Calculated properties

Q: What does DFT (PBEsol) give for KHS [R3m, No. 160]?
A: The mean high-frequency relative permittivity is 2.987, the polarization-averaged long-wavelength refractive index is 1.728 and the Δn (n_e − n_o) is -0.063.

Q: What does r2SCAN+D3(BJ)-ATM give for RhClI2 [C2/m, No. 12] (remark: doubtful)?
A: The mean high-frequency relative permittivity is 6.712 and the polarization-averaged long-wavelength refractive index is 2.591.

Q: What does r2SCAN+D3(BJ) give for SrIn2O4 [Pnma]?
A: The mean high-frequency relative permittivity is 4.183 and the polarization-averaged long-wavelength refractive index is 2.045.

Task: estimate the r2SCAN+D4 result for RbKNa2S2 [P4mm, No. 99].
Answer: mean high-frequency relative permittivity 3.274, polarization-averaged long-wavelength refractive index 1.809 and Δn (n_e − n_o) 0.007

Q: What does EV93 give for Zn2GeSiN4 [I-4]?
A: The mean high-frequency relative permittivity is 5.310, the polarization-averaged long-wavelength refractive index is 2.304 and the Δn (n_e − n_o) is -0.005.

Task: estimate the r2SCAN meta-GGA result for AgInTe2 [I-42m, No. 121].
Answer: mean high-frequency relative permittivity 7.684 and polarization-averaged long-wavelength refractive index 2.772
Experiment gives AgInTe2 (I-42d) an electronic permittivity of 6.48 (300 K, E perpendicular to [111]). Experiment gives AgInTe2 (chalcopyrite, I-42d) a refractive index of 3.4.

Task: estimate the r2SCAN+D4 result for AgBSSe [I2_12_12_1, No. 24].
Answer: mean high-frequency relative permittivity 7.701 and polarization-averaged long-wavelength refractive index 2.775

Q: What does DFT (PBEsol) give for La2NbAsO8 [I-4m2, No. 119]?
A: The mean high-frequency relative permittivity is 3.865, the polarization-averaged long-wavelength refractive index is 1.966 and the Δn (n_e − n_o) is 0.167.

Task: estimate the r2SCAN meta-GGA result for K3Na3Sb2AsH3 [R3, No. 146].
Answer: mean high-frequency relative permittivity 4.926 and polarization-averaged long-wavelength refractive index 2.220

Task: estimate the DFT (PBEsol) result for Ag3VS3Se [R3m, No. 160] (remark: doubtful).
Answer: mean high-frequency relative permittivity 6.455, lattice thermal conductivity at room temperature, averaged over x, y and z 2.916 W/(m·K), lattice thermal conductivity κ_⊥ (normal to c) at room temperature 2.888 W/(m·K), c-axis lattice thermal conductivity at room temperature 2.972 W/(m·K), Tr(κ_L)/3 at room temperature with zero isotopic mass variance 2.922 W/(m·K) and polarization-averaged long-wavelength refractive index 2.541

Q: What does r2SCAN meta-GGA give for Mg2Cd2Se3S [Pmm2, No. 25]?
A: The mean high-frequency relative permittivity is 7.152 and the polarization-averaged long-wavelength refractive index is 2.674.

Task: estimate the r2SCAN+D3(BJ)-ATM result for MgAg2TiSe4 [I-4, No. 82].
Answer: mean high-frequency relative permittivity 7.320 and polarization-averaged long-wavelength refractive index 2.705

Q: What does HLE16 give for zinc-blende BeSe [F-43m]?
A: The mean high-frequency relative permittivity is 5.073, the polarization-averaged long-wavelength refractive index is 2.252 and the Δn (n_e − n_o) is 0.000.
Measurements on it find an electronic permittivity of 6.1.

Q: What does DFT (PBEsol) give for In2B3N5 [I-4m2, No. 119] (remark: doubtful)?
A: The mean high-frequency relative permittivity is 8.210 and the polarization-averaged long-wavelength refractive index is 2.865.

Task: estimate the r2SCAN+D3(BJ) result for SrMg2Si2O7 [Imm2].
Answer: mean high-frequency relative permittivity 2.993 and polarization-averaged long-wavelength refractive index 1.730

Task: estimate the AM05 result for Mg2GaBiO6 [R3, No. 146].
Answer: mean high-frequency relative permittivity 5.035 and polarization-averaged long-wavelength refractive index 2.244

Q: What does r2SCAN meta-GGA give for hexagonal BaBr2 [P-62m]?
A: The mean high-frequency relative permittivity is 3.454, the polarization-averaged long-wavelength refractive index is 1.859 and the Δn (n_e − n_o) is -0.025.
Experimentally, BaBr2 (orthorhombic, Pnma) has a refractive index of 1.75 (at 589 nm).

Task: estimate the r2SCAN+D3(BJ) result for HfZrGe2O8 [I-4m2, No. 119].
Answer: mean high-frequency relative permittivity 4.081, polarization-averaged long-wavelength refractive index 2.020 and Δn (n_e − n_o) 0.098

Q: What does DFT (PBEsol) give for BeZn3SeTe3 [Amm2, No. 38] (remark: doubtful)?
A: The mean high-frequency relative permittivity is 8.303, the lattice thermal conductivity at room temperature, averaged over x, y and z is 13.62 W/(m·K), the Tr(κ_L)/3 at room temperature with zero isotopic mass variance is 14.31 W/(m·K) and the polarization-averaged long-wavelength refractive index is 2.881.

Task: estimate the r2SCAN+D3(BJ) result for BeCuAgSiS4 [I-4, No. 82].
Answer: mean high-frequency relative permittivity 6.277 and polarization-averaged long-wavelength refractive index 2.506

Q: What does DFT (PBEsol) give for Lu2ScInGaN5 [Imm2, No. 44] (remark: doubtful)?
A: The mean high-frequency relative permittivity is 9.675 and the polarization-averaged long-wavelength refractive index is 3.111.

Task: estimate the AM05 result for Be4TeSe3 [Amm2].
Answer: mean high-frequency relative permittivity 6.184 and polarization-averaged long-wavelength refractive index 2.487

Q: What does DFT (PBEsol) give for In2GaAl2N5 [R3m] (+1% uniaxial strain along [1-100]) (remark: doubtful)?
A: The mean high-frequency relative permittivity is 6.494 and the polarization-averaged long-wavelength refractive index is 2.548.

Q: What does r2SCAN meta-GGA give for NaSnCl3 [R3c]?
A: The mean high-frequency relative permittivity is 3.027, the polarization-averaged long-wavelength refractive index is 1.740 and the Δn (n_e − n_o) is -0.015.